Simulation summary

crystal & space group & case & method & remark & result & measured \\
\hline
Ti$_3$MnMgCaO$_8$ & R3m & double counting: following, bands: pbesol, kelvin: 600 & PBEsol+DMFT at 600 K & - & resistivity's change with a tenth of the assumed scattering rate 50 % & - \\
TiMgRb$_3$Br$_9$ & P6$_3$ & - & r2SCAN with independent particles and HSE06's gap, where absorption reaches 1 per μm & by direct transitions alone, 0.12 eV above the indirect gap & photon energy at which absorption reaches 1 per μm 2.93 eV & - \\
HgGa2GeAs4 & I-42m & temperature: 300, grain: 50 & Boltzmann equation in PET-MAD, on a structure that the potential relaxed and DFT didn't & - & mean lattice thermal conductivity in grains of 50 nm at 300 K by the Boltzmann equation in a learned potential 2.88 W/(m K) & - \\
Cu2SiS3 & Cmc21 & - & HSE06 & - & computed least direct gap 2.73 eV; density 3.89 g/cm³; energy above competing phases -28 meV/atom & density = 3.81 g/cm³ (high-temperature form); Cu2SiS3 (Cc): band gap = 2.56 eV (powder) \\
Cd$_3$PbNa$_2$O$_6$ & P3$_1$12 & - & HSE06 & - & formation energy -1.17 eV/atom & - \\
Mg$_4$P$_6$ON$_{12}$ & I$\bar{4}$3m & - & HSE06 & - & computed least direct gap 5.58 eV & - \\
Cu$_3$RbO$_2$ & P$\bar{3}$m1 & temperature: 600, bands: hse06, doping: 21 & Boltzmann transport at a constant relaxation time (r2SCAN's bands fitted to HSE06's, with spin-orbit coupling) & - & Seebeck coefficient with 10²¹ electrons per cm³ at 600 K from the bands alone -124 μV/K; conductivity mass with 10²¹ electrons per cm³ at 600 K 1.20 mₑ; complexity factor with 10²¹ electrons per cm³ at 600 K 2.7; peak power factor with electrons at 600 K for 10 fs 36.0 μW/(cm K²); peak power factor with electrons at 600 K for 10 fs along the best axis 40.6 μW/(cm K²); ratio of the best axis's peak power factor with electrons at 600 K to the worst axis's at that doping 1.4 & - \\
IrSn$_2$O$_6$ & P4$_2$/mnm & - & HSE06 & - & computed least direct gap 1.71 eV; density 8.38 g/cm³; energy above competing phases 37 meV/atom & - \\
Bi$_7$BaRb$_6$O$_{21}$ & R$\bar{3}$ & - & r2SCAN & - & spin polarisation of the current, negative for the minority spin 0.00 %; lowest plasma frequency of any direction 1.79 eV; highest plasma frequency of any direction 2.12 eV; resistivity times mean free path 79.7 10⁻¹⁶ Ω m²; resistivity times mean free path, along the best axis 69.5 10⁻¹⁶ Ω m²; resistivity times mean free path, along the worst axis 86.0 10⁻¹⁶ Ω m² & - \\
Ga$_6$Ca$_5$O$_{14}$ & Cmc2$_1$ & (110) face & r2SCAN & - & ionization energy 6.00 eV & - \\
Pb$_5$In$_4$Ca & P4/mmm & - & r2SCAN & - & density 8.93 g/cm³; energy above competing phases 30 meV/atom; cohesive energy 2.72 eV/atom; states at Fermi level 0.49 per eV per atom & - \\
LaOSe & Cmce & temperature: 300 & Boltzmann equation in r2SCAN & - & mean lattice thermal conductivity at 300 K by the Boltzmann equation in r2SCAN 2.86 W/(m K); lattice thermal conductivity in its worst direction at 300 K by the Boltzmann equation in r2SCAN 1.70 W/(m K); ratio of the best direction's lattice thermal conductivity to the worst's at 300 K by the Boltzmann equation in r2SCAN 2.08; mean width of the phonons, as a share of their frequency, at 300 K by the Boltzmann equation in r2SCAN 3.35 %; share of the lattice thermal conductivity that is tunnelling between modes at 300 K by the Boltzmann equation in r2SCAN 8.29 % & - \\
Hf6Tl2O & Fm-3m & - & r2SCAN & - & shear modulus 50.8 GPa; Young's modulus 135 GPa & - \\
Hg$_3$As$_4$O$_8$ & P2/c & - & r2SCAN+rVV10 & - & net magnetic moment 0.00 μB/atom & - \\
HfBiLa$_2$O$_4$ & P4/mmm & - & r2SCAN & - & contrast of the reflectance between polarisations at 633 nm 21 points; mean ε2 of the transitions between bands from 800 to 2500 nm 0.0; mean absorption of a small sphere in water from 700 to 1350 nm 27.6 μm² per μm³; mean absorption of a small sphere in water from 400 to 700 nm 4.5 μm² per μm³ & - \\
Mg$_2$CaCs$_4$Br$_4$Cl$_6$ & Cmce & - & r2SCAN & - & density 3.31 g/cm³; energy above competing phases 37 meV/atom; cohesive energy 3.47 eV/atom & - \\
Mo$_2$V$_3$RbO$_{14}$ & Cm & - & HSE06, on the structure from r2SCAN, of the electrons alone, at long wavelengths & - & birefringence in HSE06 0.378; refractive index in HSE06 1.945 & - \\
HgPdAs & I4/mmm & (001) face & PBEsol & - & work function 4.47 eV & - \\
Zr$_2$HfAs$_2$Te$_2$ & R$\bar{3}$m & - & r2SCAN & - & spin polarisation of the current, negative for the minority spin 0.00 %; lowest plasma frequency of any direction 1.22 eV; highest plasma frequency of any direction 3.64 eV; resistivity times mean free path 27.3 10⁻¹⁶ Ω m²; resistivity times mean free path, along the best axis 19.4 10⁻¹⁶ Ω m²; resistivity times mean free path, along the worst axis 143.8 10⁻¹⁶ Ω m² & - \\
SnRhMn & P6$_3$/mmc & (0001) face & r2SCAN & - & work function 3.89 eV & - \\
HfTa7Fe10Sb8 & R3m & - & r2SCAN & - & largest atomic moment 2.14 μB; magnetisation 0.13 T; size of the spin polarisation at Fermi level 80 %; lead of parallel spins over the best other order 14 meV per magnetic atom & - \\
Te$_2$Se & P3$_1$ & - & r2SCAN+rVV10 & - & formation energy 0.00 eV/atom & - \\
Sn$_3$CrInZn$_7$ON$_{11}$ & Pmn2$_1$ & - & MS2 & - & volume 12.8 Å³/atom & - \\
Ti$_3$PbO$_7$ & I$\bar{4}$m2 & (001) face & r2SCAN & - & surface energy 0.57 J/m2 & - \\
CsHgF4 & C2/c & - & HSE06, on the structure from r2SCAN+rVV10 & - & electronic permittivity 2.92 & - \\
OsW2Te4 & P-1 & temperature: 600, bands: hse06, carriers: electrons, doping: 19 & phonons at Γ and the response to a field (r2SCAN+rVV10) & - & static permittivity, as AMSET was given it 17.0; polar phonon's effective energy 20 meV & - \\
In$_2$Ag$_3$TlS$_6$ & C222 & - & r2SCAN+rVV10 & - & computed band gap 0.34 eV & - \\
AlBe$_4$Cu & F$\bar{4}$3m & spin-orbit: if heavy & phonons alone in r2SCAN, at 300 K & - & phonon-limited resistivity at 300 K 8.31 μΩ cm; mean free path of electrons at 300 K in r2SCAN, with any correction for spin-orbit coupling 24.3 nm & - \\
Ta$_3$Lu$_2$N$_4$ & P6$_3$/mmc & - & r2SCAN & - & formation energy -1.53 eV/atom & - \\
SnSrS$_2$ & Pm & wavelength: 580, thickness: 500, diameter: 5, bias: 0, gap: HSE06, bands: semilocal & a photodiode's simulation (drift-diffusion, with HSE06's gap and AMSET on r2SCAN's bands) & - & photodiode bandwidth 14.45 GHz; quantum efficiency at 580 nm 100 %; bandwidth-efficiency product 14.42 GHz; saturation current density 1765.5 A/cm² & - \\
W$_6$BeO$_{12}$ & R3 & temperature: 300 & r2SCAN & - & lattice thermal conductivity along c at 300 K by the Boltzmann equation in r2SCAN 19.45 W/(m K) & - \\
Fe$_6$Ta$_4$HfSb$_5$ & I$\bar{4}$ & - & r2SCAN & - & shear modulus 94 GPa; Young's modulus 240 GPa & - \\